Calculated properties

Within r²SCAN+rVV10, Na<sub>2</sub>Y<sub>2</sub>Hg<sub>3</sub> (P4/mmm, no. 123) is found to have a volume of 26 Å³/atom.
Sr<sub>15</sub>Co<sub>2</sub>Sc<sub>2</sub>Ti<sub>6</sub>O<sub>35</sub> (P-1, no. 2) was studied in DFT (r2SCAN), where its volume equals 13 Å³/atom.
Ag<sub>2</sub>ZnSiO<sub>4</sub> (Pc, no. 7) was studied in r²SCAN+rVV10, where its volume equals 13 Å³/atom. In the lab, it shows a volume of 12.98 Å³/atom (diffraction).
AlBi2Hf4N2 (P63/mmc) was studied in r²SCAN+rVV10, where its volume equals 19 Å³/atom.
Within DFT (r2SCAN), Cs<sub>2</sub>ZrW<sub>3</sub>O<sub>12</sub> (P4<sub>3</sub>32, no. 212) is found to have a volume of 16 Å³/atom.
Li10Mg2O7 (C2/m) was studied in hybrid DFT (HSE06), where its volume equals 9 Å³/atom.
KCdAlP<sub>2</sub> (P2/m, no. 10) was studied in DFT (r2SCAN), where its volume equals 24 Å³/atom.
Ni<sub>2</sub>O<sub>3</sub> (R-3, no. 148) was studied in r²SCANh, where its volume equals 9 Å³/atom.
Within r²SCAN+rVV10, Hg<sub>2</sub>GeSiP<sub>4</sub> (I-4, no. 82) is found to have a volume of 27 Å³/atom.
Within DFT (r2SCAN), PbO<sub>2</sub> (I4<sub>1</sub>/amd, no. 141) is found to have a volume of 16 Å³/atom. Measurements on PbO2 (P42/mnm) find a volume of 13.88 Å³/atom (diffraction).
PtMo<sub>2</sub>N<sub>3</sub> (P-6m2, no. 187) was studied in DFT (r2SCAN), where its volume equals 11 Å³/atom.
Within hybrid DFT (HSE06), Pb<sub>2</sub>HfSnO<sub>6</sub> (R3, no. 146) is found to have a volume of 14 Å³/atom.
zircon-type ZrSiO<sub>4</sub> was studied in PBE0, where its volume equals 11 Å³/atom. Measurements on it find a volume of 10.88 Å³/atom (diffraction).
Within DFT (r2SCAN), TlIn2GaO5 (P63/mmc) is found to have a volume of 13 Å³/atom.
Within r²SCAN+rVV10, CsNaTl<sub>6</sub>Sr<sub>12</sub>O<sub>16</sub> (P3m1, no. 156) is found to have a volume of 20 Å³/atom.
Within r²SCAN+rVV10, CsAgTeS<sub>3</sub> (P2<sub>1</sub>/c, no. 14) is found to have a volume of 29 Å³/atom.
Within r²SCAN+rVV10, LiBi<sub>3</sub>O<sub>3</sub>SICl (P2<sub>1</sub>/m, no. 11) is found to have a volume of 20 Å³/atom.
Within r²SCAN+rVV10, Hf<sub>4</sub>Te<sub>9</sub> (P-3m1, no. 164) is found to have a volume of 31 Å³/atom.
Within r²SCAN+rVV10, Rh5AlAs2 (Pbam) (no spin) is found to have a volume of 14 Å³/atom.
Within DFT (r2SCAN), Y<sub>2</sub>Cu<sub>8</sub>InSn (P-4m2, no. 115) is found to have a volume of 16 Å³/atom.
ZnBeS2 (I-42d) was studied in r²SCAN+rVV10, where its volume equals 17 Å³/atom.
SnTa4O11 (P6322) was studied in DFT (r2SCAN), where its volume equals 13 Å³/atom.
MoRe2As7 (Cmce) was studied in r²SCAN+rVV10, where its volume equals 17 Å³/atom.
Within hybrid DFT (HSE06), SnTe3O8 (Ia-3) is found to have a volume of 15 Å³/atom. In the lab, SnTe3O8 (Ia-3) shows a volume of 14.42 Å³/atom (diffraction).
RbHf<sub>2</sub>S<sub>4</sub> (P2<sub>1</sub>/m, no. 11) was studied in DFT (r2SCAN), where its volume equals 27 Å³/atom.
Within r²SCAN+rVV10, Re2Se3S (P-1) is found to have a volume of 20 Å³/atom.
Within DFT (r2SCAN), Y<sub>3</sub>NiPd (R-3, no. 148) is found to have a volume of 24 Å³/atom.
CaCd(AsO<sub>4</sub>)(OH) (Pnnm, no. 58) was studied in DFT (r2SCAN), where its volume equals 15 Å³/atom.
Within DFT (r2SCAN), Sr<sub>4</sub>GeS<sub>2</sub> (I4<sub>1</sub>/amd, no. 141) is found to have a volume of 32 Å³/atom.
FeAl(PO<sub>4</sub>)<sub>2</sub> (C2, no. 5) was studied in r²SCAN+U, where its volume equals 15 Å³/atom.
Within DFT (r2SCAN), LuSnF7 (P21/c) is found to have a volume of 14 Å³/atom.
Within B3LYP, SrCu<sub>2</sub>O<sub>2</sub> (I4<sub>1</sub>/amd, no. 141) is found to have a volume of 15 Å³/atom.